FeCo4Ni8 (C2/m), at 6 GPa | DFT-HSE06 | calculated band gap: 0.00 eV
CoNbNi4 (F-43m) | DFT-PBEsol | calculated band gap: 0.00 eV
O8PSc2V (I-4m2) | DFT-PBEsol | calculated band gap: 2.85 eV; vs experimental value: ScV0.5P0.5O4 (alloy, I41/amd): band gap = 3.46 eV (295 K, diffuse reflectance)
C4Mo2NbSi (P3m1), P3m1 ordered phase, 40% dissimilar pairs | DFT-HSE06 | calculated band gap: 0.00 eV
Al2Fe7 (P-3m1), external pressure of 10 GPa | WC | calculated band gap: 0.00 eV
Cu3Ni2PtRh2 (Cm) | DFT-PBEsol | calculated band gap: 0.00 eV
O4Sn2Zr (P42/mbc) | DFT-HSE06 | calculated band gap: 2.71 eV
BiI2 (C2/m) | HSE06+D3(BJ) | calculated band gap: 1.26 eV
AsSb2Te (C2/m), shear strain of +4.5% between the [010] and [100] directions | r2SCAN+SOC | calculated band gap: 0.00 eV
SZr (P4/nmm) | HSE12s | calculated band gap: 0.00 eV; vs experimental value: SZr (NaCl type, Fm-3m): band gap = 0 eV (a metal, no gap)
AuO2Pt (P2/m), -2% uniaxial strain parallel to [001] | DFT-HSE06 | calculated band gap: 0.00 eV
CaCu2O2 (I41/amd) | r2SCAN+D4 | calculated band gap: 1.72 eV
Al3Mn (P42/mnm), (001) biaxial strain, ε∥ = +1.6%, ε⊥ = 0 | PBEsol+SOC | calculated band gap: 0.00 eV; vs experimental value: unstrained Al3Mn (phase not stated): band gap = 0 eV (metallic, no gap)
Ag8In2PbSb4Sn (Cmmm) | DFT (LDA) | calculated band gap: 0.00 eV
Mn7PdN2 (P4/mmm) | DFT-HSE06 (remark: not the ground state; doubtful) | calculated band gap: 0.00 eV
BaIr2Tl5 (Immm), external pressure of 4.5 GPa | vdW-DF2 | calculated band gap: 0.00 eV
Cd4SSe3TeZn (C2), C2 ordered phase, 50% dissimilar pairs | DFT-PBEsol (remark: doubtful: it relaxed to a cell whose proportions differ from the given one's by over 8%) | calculated band gap: 0.42 eV
O3PbRu (P63/mmc) | DFT-r2SCAN | calculated band gap: 0.00 eV
C6H11I3N2O (P21/c) | B3LYP | calculated band gap: 3.23 eV
As7BiS12 (Pm), (010)-plane biaxial strain: +1.6% | B3PW91 | calculated band gap: 2.06 eV
GaP2Pt10Ti (I4/mmm) | DFT-PBEsol | calculated band gap: 0.00 eV
AlAu2GaO4 (R-3m) | DFT-r2SCAN | calculated band gap: 0.54 eV
Al5GaInSb7 (R3m) | DD-RSH-CAM | calculated band gap: 0.97 eV
L12 PdCu3 (Pm-3m), +1.5% uniaxial strain along [110] | WC | calculated band gap: 0.00 eV; vs experimental value: unstrained PdCu3 (Fm-3m): band gap = 0 eV (a metal, no gap)